Computed values

PtCu₆In (P6̄m2), pressure: 7.5 GPa / DFT (r2SCAN) / unit-cell edge length a: 5.231 angstrom / unit-cell edge length c: 4.243 angstrom / density: 11.41 g/cm³ / mean NN distance: 2.549 angstrom / shortest Cu–neighbor distance in the first coordination shell: 2.491 angstrom / longest Cu–X distance (X = first-shell neighbor): 2.740 angstrom
Hf₃ZrSe₃Te₅ (P3m1), pressure: 2 GPa / r²SCAN+D3(BJ) / unit-cell edge length a: 3.840 angstrom / unit-cell edge length c: 25.40 angstrom / density: 7.686 g/cm³ / mean NN distance: 2.759 angstrom / shortest Te–neighbor distance in the first coordination shell: 2.844 angstrom / longest Te–X distance (X = first-shell neighbor): 2.894 angstrom
C₂₄H₅₆BiI₉N₄ (P1̄), under uniaxial strain of -1.5% in the [010] direction / hybrid DFT (HSE06) (remark: doubtful: the cell may not be fully relaxed) / unit-cell edge length a: 8.796 angstrom / unit-cell edge length c: 14.49 angstrom [measured: C24H56BiI9N4 (P-1): a = 8.535, b = 10.204, c = 14.076 Å (290 K, X-ray diffraction, on the paper's own axes)]
InAl4N2P3 (R3m) / hybrid DFT (HSE06) / unit-cell edge length a: 3.643 angstrom / unit-cell edge length c: 44.84 angstrom / density: 3.322 g/cm³ / mean NN distance: 2.107 angstrom / shortest P–neighbor distance in the first coordination shell: 2.292 angstrom / longest P–X distance (X = first-shell neighbor): 2.531 angstrom
AgIn₃Sb₂Te₂ (P4̄m2) / DFT-PBEsol / unit-cell edge length a: 4.584 angstrom / unit-cell edge length c: 12.90 angstrom / density: 5.828 g/cm³ / mean NN distance: 2.787 angstrom
YInCl₆ (C2) / r²SCAN+D3(BJ) / unit-cell edge length a: 6.621 angstrom / lattice parameter b: 11.45 angstrom / unit-cell edge length c: 6.318 angstrom / density: 3.080 g/cm³ / mean NN distance: 2.546 angstrom
Ni₂CuSn (Pmmn) / DFT (r2SCAN) / unit-cell edge length a: 4.296 angstrom / lattice parameter b: 5.441 angstrom / unit-cell edge length c: 4.436 angstrom / density: 9.598 g/cm³ / mean NN distance: 2.546 angstrom
ZrVS₃Se (Pm), under uniaxial strain of +1.5% in the [010] direction / rVV10 / unit-cell edge length a: 5.848 angstrom / lattice parameter b: 3.580 angstrom / unit-cell edge length c: 6.123 angstrom / density: 4.111 g/cm³ / mean NN distance: 2.472 angstrom / shortest V–neighbor distance in the first coordination shell: 2.430 angstrom
Au₂Cu (Fmmm), I4/mmm atomic arrangement / DFT (r2SCAN) (remark: doubtful: two programs disagree under PBEsol) / unit-cell edge length a: 4.050 angstrom / lattice parameter b: 4.054 angstrom
TiNb2Si2 (P4/mbm) / DFT (r2SCAN) / unit-cell edge length a: 6.668 angstrom / unit-cell edge length c: 3.493 angstrom / density: 6.199 g/cm³ / mean NN distance: 2.514 angstrom
SrPdMnGe2 (I-4m2) / DFT-PBEsol / unit-cell edge length a: 4.256 angstrom / unit-cell edge length c: 10.52 angstrom / density: 6.870 g/cm³ / mean NN distance: 2.651 angstrom
Rh₈Au (I4/mmm), -3% equibiaxial strain in (001) / DFT (r2SCAN) / unit-cell edge length a: 7.915 angstrom / unit-cell edge length c: 3.950 angstrom / density: 13.69 g/cm³ / mean NN distance: 2.595 angstrom / shortest Au–neighbor distance in the first coordination shell: 2.674 angstrom / longest Au–X distance (X = first-shell neighbor): 2.752 angstrom
ordered Sn₀.₈Ge₀.₂Te (R3̄m) / DFT (r2SCAN) / unit-cell edge length a: 4.444 angstrom / unit-cell edge length c: 54.59 angstrom / density: 6.324 g/cm³ / mean NN distance: 3.133 angstrom
HfFe₂Al (Fm3̄m) / DFT-PBEsol / unit-cell edge length a: 5.952 angstrom / density: 9.991 g/cm³ / mean NN distance: 2.577 angstrom / shortest Hf–neighbor distance in the first coordination shell: 2.577 angstrom / longest Hf–X distance (X = first-shell neighbor): 2.577 angstrom
AgAlSe₂ (P4̄m2), -1.5% equibiaxial strain in (001) / hybrid DFT (HSE06) / unit-cell edge length a: 3.887 angstrom / unit-cell edge length c: 6.461 angstrom / density: 4.982 g/cm³ / mean NN distance: 2.467 angstrom / shortest Al–neighbor distance in the first coordination shell: 2.403 angstrom / longest Al–X distance (X = first-shell neighbor): 2.403 angstrom [measured: unstrained AgAlSe2 (chalcopyrite, I-42d): density 5.07 g/cm³ (X-ray)]
V₂Cr₂C₃ (C2/m), +0.5% equibiaxial strain in (001) / DFT (r2SCAN) / unit-cell edge length a: 9.683 angstrom / lattice parameter b: 2.911 angstrom / unit-cell edge length c: 5.017 angstrom / density: 5.859 g/cm³ / mean NN distance: 1.968 angstrom / shortest C–neighbor distance in the first coordination shell: 1.942 angstrom
B7N3P3As (Imm2), at 8 GPa / hybrid DFT (HSE06) / unit-cell edge length a: 2.924 angstrom / lattice parameter b: 2.931 angstrom / unit-cell edge length c: 29.00 angstrom / density: 3.815 g/cm³ / mean NN distance: 1.762 angstrom / shortest P–neighbor distance in the first coordination shell: 1.854 angstrom
RbCoGaF₆ (P312) / DFT (r2SCAN) / unit-cell edge length a: 5.276 angstrom / unit-cell edge length c: 6.066 angstrom / density: 3.726 g/cm³ / mean NN distance: 2.017 angstrom
CsNa₂VSe₄ (I4̄2m) / DFT-PBEsol / unit-cell edge length a: 7.455 angstrom / unit-cell edge length c: 8.898 angstrom / density: 3.665 g/cm³ / mean NN distance: 2.602 angstrom
MnN₂Se₂ (P3̄m1), -3% equibiaxial strain in (0001) / r²SCAN+rVV10 / unit-cell edge length a: 3.426 angstrom / unit-cell edge length c: 10.04 angstrom / density: 3.920 g/cm³ / mean NN distance: 1.917 angstrom / shortest N–neighbor distance in the first coordination shell: 1.108 angstrom / longest N–X distance (X = first-shell neighbor): 1.108 angstrom
Al₇As₄Sb₃ (R3), under uniaxial strain of +1.6% in the [0001] direction / hybrid DFT (HSE06) / unit-cell edge length a: 10.98 angstrom / unit-cell edge length c: 10.36 angstrom / density: 3.934 g/cm³ / mean NN distance: 2.514 angstrom / shortest Sb–neighbor distance in the first coordination shell: 2.640 angstrom / longest Sb–X distance (X = first-shell neighbor): 2.672 angstrom
Hf₄ZrS₈Te₂ (C2/m), pressure: 0.5 GPa / r²SCAN+D3(BJ) / unit-cell edge length a: 22.25 angstrom / lattice parameter b: 3.688 angstrom / unit-cell edge length c: 9.098 angstrom / density: 6.031 g/cm³ / mean NN distance: 2.559 angstrom / shortest Te–neighbor distance in the first coordination shell: 2.858 angstrom
Ca₄N₂ClI (R3̄m) / hybrid DFT (HSE06) / unit-cell edge length a: 3.733 angstrom / unit-cell edge length c: 41.72 angstrom / density: 3.471 g/cm³ / mean NN distance: 2.635 angstrom
ilmenite-type ZnGeO₃ (R3̄) / hybrid DFT (HSE06) / unit-cell edge length a: 4.967 angstrom / unit-cell edge length c: 13.92 angstrom / density: 6.231 g/cm³ / mean NN distance: 1.895 angstrom / shortest O–neighbor distance in the first coordination shell: 1.868 angstrom / longest O–X distance (X = first-shell neighbor): 2.003 angstrom [measured: a = 4.957, c = 13.86 Å (ilmenite type, high-pressure phase)]